RbCuCl3 (I4/mmm) was studied in MS-PBEl (remark: doubtful: the cells may be in different spin or electronic states, so their differences needn't come from the stated change), where its theoretical widest gap near the Fermi level equals 2.821 eV.

Experiment gives undoped AgInS2 (chalcopyrite, I-42d) a band gap of 1.9 eV. Within RS-DDH, O_S in chalcopyrite AgInS2 (1 in 16) is found to have a theoretical widest gap near the Fermi level of 1.460 eV and a theoretical gap between filled and empty levels of 1.460 eV.

Pb_Sn in Cu2CdSnS2Se2 (Fmm2) (1 in 4) was studied in rMS-RPBEl, where its theoretical widest gap near the Fermi level equals 0.369 eV and its theoretical gap between filled and empty levels equals 0.026 eV.

Nb_Zn in ZnSiO3 (Ibam) (12.5% Nb) was studied in r2SCAN0, where its theoretical widest gap near the Fermi level equals 3.963 eV and its theoretical gap between filled and empty levels equals 1.555 eV.

Within r2SCANh, Ge_Ga in InGaSSe (C2/m) (1 in 6) (remark: doubtful) is found to have a theoretical widest gap near the Fermi level of 0.584 eV.

Within LDA, O_i^{0} in Rb4IrO4 (C2/m) (36-atom cell) (remark: doubtful: the moment doesn't fit the electron count, so bands are partly filled on this k-mesh) is found to have a theoretical widest gap near the Fermi level of 0.313 eV and a theoretical gap between filled and empty levels of 0.000 eV.

Within PBEsol0, Al_As^{0} in GaAlAsSb (P3m1) (36-atom cell) (remark: doubtful) is found to have a theoretical widest gap near the Fermi level of 0.633 eV and a theoretical gap between filled and empty levels of 0.633 eV.

Within HSE06, Bi_Te in Cs2PdSeTe (Cm) (1 in 7) is found to have a theoretical widest gap near the Fermi level of 0.713 eV, a theoretical gap between filled and empty levels of 0.713 eV, a net spin moment of the cell of 1 μB and a largest spin moment on one atom of 0.281 μB.

Within GW (G0W0 from r2SCAN), Mg6Nb4O15F (Cm) (remark: doubtful) is found to have a theoretical widest gap near the Fermi level of 3.140 eV.

Measurements on KTaO3 (Pm-3m) find a band gap of 3.5 eV (n-type). Ir_Ta in perovskite KTaO3 (1 in 7) was studied in HSE06, where its theoretical widest gap near the Fermi level equals 1.841 eV, its theoretical gap between filled and empty levels equals 0.948 eV, its net spin moment of the cell equals 2 μB and its largest spin moment on one atom equals 1.175 μB.

Within HSE06, V_Y^{0} in Y3CoAlS7 (P63) (24-atom cell) (remark: doubtful: the moment doesn't fit the electron count, so bands are partly filled on this k-mesh) is found to have a theoretical widest gap near the Fermi level of 1.673 eV, a theoretical gap between filled and empty levels of 0.000 eV, a net spin moment of the cell of 0.500 μB and a largest spin moment on one atom of 0.174 μB.

ordered Sc0.75In0.25N (Cmmm) was studied in LDA, where its theoretical widest gap near the Fermi level equals 0.592 eV and its theoretical gap between filled and empty levels equals 0.592 eV.

Measurements on undoped Na2GeSe3 (P21/c) find a band gap of 2.6 eV (absorption edge in optical transmission). Within r²SCAN, S_Se (site 2 of 3) in Na2GeSe3 (P21/c) (1 in 12) is found to have a theoretical widest gap near the Fermi level of 2.233 eV and a theoretical gap between filled and empty levels of 2.233 eV.

C_N (next to 4 In and 2 Sc) in YSc3In2N6 (P2/m) (1 in 12) was studied in HSE06, where its theoretical widest gap near the Fermi level equals 0.716 eV, its theoretical gap between filled and empty levels equals 0.000 eV, its net spin moment of the cell equals 1 μB and its largest spin moment on one atom equals 0.298 μB.

Within r2SCANh, Ga6PAs5 (R3) is found to have a theoretical widest gap near the Fermi level of 1.658 eV and a theoretical gap between filled and empty levels of 1.658 eV.

P substituting for Se (site 1 of 4) in YSeF (P21/m) (12.5% P) was studied in GAM (remark: doubtful: the moment doesn't fit the electron count, so bands are partly filled on this k-mesh), where its theoretical widest gap near the Fermi level equals 1.363 eV and its theoretical gap between filled and empty levels equals 0.000 eV.

Within DD-PBE0, Cl_S in KLiS (P63/mmc) (1 in 8) is found to have a theoretical widest gap near the Fermi level of 3.361 eV and a theoretical gap between filled and empty levels of 0.000 eV.

Zn_P in a sheet of AgP2VS6 (1 in 4) was studied in N12-SX (remark: not the ground state), where its theoretical widest gap near the Fermi level equals 0.741 eV, its theoretical gap between filled and empty levels equals 0.741 eV, its net spin moment of the cell equals 3 μB and its largest spin moment on one atom equals 1.786 μB.

Within PBE0, V_Al^{0} in InAl2BN4 (P-42m) (64-atom cell) is found to have a theoretical widest gap near the Fermi level of 1.280 eV, a theoretical gap between filled and empty levels of 1.031 eV, a net spin moment of the cell of 3 μB and a largest spin moment on one atom of 0.436 μB.

Within r²SCAN, Se substituting for Te (next to 2 Cd and 2 Mg) in MgCd2STe2 (Cm) (1 in 12) is found to have a theoretical widest gap near the Fermi level of 1.502 eV and a theoretical gap between filled and empty levels of 1.502 eV.

Nb substituting for Hf (site 1 of 2) in HfSnS4 (P3m1) (1 in 6) was studied in HSE06+D3(BJ), where its theoretical widest gap near the Fermi level equals 0.746 eV, its theoretical gap between filled and empty levels equals 0.310 eV, its net spin moment of the cell equals 1 μB and its largest spin moment on one atom equals 0.681 μB.

In the lab, IrP2 (P21/c) shows an optical gap of 1.0 eV (arsenopyrite, powder, 295 K, approximate, diffuse reflectance). Within HSE06, IrP2 (P21/c) is found to have a theoretical widest gap near the Fermi level of 1.284 eV and a theoretical gap between filled and empty levels of 1.284 eV.

Within r²SCAN, Hf_Sc (site 2 of 3) in Sc6AlN7 (Immm) (8.33% Hf) is found to have a theoretical widest gap near the Fermi level of 0.516 eV and a theoretical gap between filled and empty levels of 0.000 eV.

Within HSE06, Bi_Se (site 2 of 2) in Cd2Zn2SSe3 (Amm2) (1 in 12) is found to have a theoretical widest gap near the Fermi level of 0.611 eV, a theoretical gap between filled and empty levels of 0.611 eV, a net spin moment of the cell of 1 μB and a largest spin moment on one atom of 0.245 μB.